First-principles data

LaTaO4 (C2/c), neutral Li at an interstitial site (Li_i), 24-atom cell by DFT-LDA (remark: doubtful) -> total spin magnetic moment of the cell 0.000 Bohr magnetons, largest local magnetic moment (spin contribution) 0.000 Bohr magnetons
Al3Zn(111) surface (Pm-3m), 7.0 Å film by GGA-PBE -> E_surf 0.7 J m-2
RuNiGeSi (P21), (001) surface, 9.5 Å film by GGA-PBE -> nearest-neighbor distance averaged over all atoms 2.374 Å, separation of the film's two opposite outermost atomic planes 8.683 Å, minimum nearest-neighbour distance 2.288 Å
SiGe (Pmma), (100) surface, 9.9 Å film, hydrogen-capped by GGA-PBE -> electron affinity χ 3.4 eV
ZrTiSi2(010) surface (Pmc21), 5.2 Å film by GGA-PBEsol -> WF 4.0 eV
defect chalcopyrite CdGa2Te4, neutral Te-on-Ga antisite (Te_Ga) (site 2 of 2), 35-atom cell by GGA-PBE -> mean outward displacement of first-shell atoms from the defect site 0.351 Å, greatest distance moved by any host atom 0.419 Å
VS2 (P-3m1), nanosheet, 2 layers by r²SCAN+rVV10 -> density of states N(E) averaged over approximately EF ± 0.2 eV 0.742 states/eV per atom
Al(001) surface (Fm-3m), 6.0 Å film by DFT-LDA -> WF 4.5 eV [measured: work function = 4.41 eV (fcc, (001) face)]
In2CTe(11-20) surface (R3m), 5.9 Å film by PET-OMat-S (machine-learned potential) -> E_surf 0.5 J m-2
TlF-I by rev-vdW-DF2 -> unit-cell parameter a 3.748 Å, lattice constant c 6.124 Å, crystal density 8.624 g/cc, nearest-neighbor distance averaged over all atoms 2.472 Å, mean layer spacing 6.124 Å [measured: a = 3.783, c = 6.123 Å (diffraction); TlF (Pbcm): density = 8.23 g/cm³ (277 K)]
Ge4P2BrCl, S dopant on a Cl site (S_Cl) in a sheet, 1 in 4 by GGA-PBEsol -> substitution energy 1.2 eV
ZnCdIn4O8 (F-43m) by SevenNet-l3i5 (machine-learned potential) -> shear sound speed (polycrystalline) 2.763 km s⁻¹, Debye temperature from elastic constants 383.9 K
Mo4S3Se4Te (Cm) by PBE+D3(BJ) -> unit-cell parameter a 25.95 Å, length of lattice vector b 3.255 Å, lattice constant c 5.621 Å
cubic perovskite BaMoO3 (Pm-3m) by DFT-LDA -> density of states N(E) averaged over approximately EF ± 0.4 eV 0.389 states/eV per atom
WMoSeSTe2 (P3m1), neutral Mo vacancy (next to 3 Se and 3 Te), 36-atom cell, from the pure elements by rev-vdW-DF2 -> energy of formation 3.9 eV
B2 FeCo by GGA-PBEsol -> net spin moment 2.2 μ_B/atom [measured: saturation moment per atom = 2.35 μB (CuZn type, 0 K, ordered state)]
orthorhombic ZnGeN2(100) surface (Pna21), 10.9 Å film by GGA-PBEsol -> E_vac − E_VBM 5.6 eV
Li2Sn5(100) surface (P4/mbm), 15.3 Å film by DFT-LDA (remark: doubtful: it includes the strain energy of another functional's geometry) -> E_surf 0.6 J m-2
Zr2CAl MAX phase(10-10) surface (P63/mmc), 5.7 Å film by r2SCAN meta-GGA -> E_surf 2.2 J m-2
beta-Si3N4(0001) surface (P63/m), 4.4 Å film by GGA-PBE -> electron affinity χ 4.6 eV [measured: Si3N4 (amorphous): electron affinity = 2 eV]
Si2CGe (Pm), neutral Ge vacancy (site 3 of 3), 24-atom cell, from the pure elements by DFT-LDA (remark: doubtful: it includes the strain energy of another functional's geometry) -> energy of formation 1.4 eV
tetragonal LaOCl(100) surface (P4/nmm), 8.3 Å film by HSE06@PBE -> calculated band gap 6.1 eV
HfTi2N3 (I4/mmm) by GGA-PBE -> density of states N(E) averaged over approximately EF ± 0.4 eV 0.378 states/eV per atom
Rh2Sn (Pnma) by GGA-PBEsol -> unit-cell parameter a 5.513 Å, length of lattice vector b 4.203 Å, lattice constant c 8.020 Å [measured: a = 5.52, b = 4.221, c = 8.209 Å (diffraction, on the paper's own axes)]